Compound; Symmetry; Theory; Remark; Result; experimental value
TiFe₂Zn; Fm3̄m, cubic; r2SCAN meta-GGA; -; bulk modulus B0 123 GPa; -
Pt2Au2IrO5; Pm; r2SCAN meta-GGA; the magnetic order is undecided; magnitude of the spin polarization at the Fermi level 1 %; -
Sr₂RuIO₆; R3̄, rhombohedral; r2SCAN meta-GGA; -; cell volume per atom 16 A^3/atom; -
YBiO; P1̄, triclinic; r²SCAN+rVV10; -; "theoretical density 7.61 g/cm^3; energy relative to competing phases 63 meV atom⁻¹; cohesive energy of the solid 5.67 eV per atom; electronic DOS g(EF) 0.18 per eV per atom"; -
BaPb2MgCd4O8; I4/mmm; r2SCAN meta-GGA; -; "theoretical density 8.19 g/cm^3; energy relative to competing phases 210 meV atom⁻¹; cohesive energy of the solid 3.75 eV per atom; electronic DOS g(EF) 0.06 per eV per atom"; -
Nb₂VO₆; Pbcn, orthorhombic; r²SCAN+U; -; theoretical density 5.33 g/cm^3; -
vanadium pentoxide (V₂O₅); C2/m, monoclinic; HSE06 hybrid DFT; -; calculated minimum direct energy gap 3.99 eV; V2O5 (Pmmn): smallest direct gap = 2.3 eV (powder, diffuse reflectance)
Li₈PtS₆; R3̄, rhombohedral; r2SCAN meta-GGA; -; "theoretical density 3.14 g/cm^3; cohesive energy of the solid 3.60 eV per atom"; -